DFT results

formula & symmetry & theory & volume [Å³/atom] & experiment \\
\hline
Sc5MnPt6 & Immm & r2SCAN & 17.3 & - \\
orthorhombic K₂Fe₂O(C₂O₄)₂Cl₂·4H₂O & Fdd2 & r²SCAN+U+rVV10 & 12.2 & volume = 12.59 Å³/atom (100 K, diffraction) \\
cubic MnCoRhAl & F4̄3m & r2SCAN & 12.9 & - \\
monoclinic Cs₃KPu₂Br₉ & C2/m & r²SCAN+rVV10 & 40.3 & - \\
Mg16IrAl12 & Cm & r2SCAN & 19.2 & - \\
trigonal AcScNpO₆ & P3̄1c & r2SCAN & 15.7 & - \\
La2NiAuZn & P21/m & r2SCAN & 23.0 & - \\
Zr3Ta3FeGa2 & P-62m & r2SCAN & 18.1 & - \\
trigonal TlNiAsBr₆ & P312 & r²SCAN+U+rVV10 & 31.1 & - \\
tetragonal BaPtIn₅ & P4/mmm & r2SCAN & 26.3 & - \\
trigonal YbMn₂As₂ & P3̄m1 & r2SCAN & 20.7 & - \\
Hf2TaAg & P4/mmm & r2SCAN & 19.9 & - \\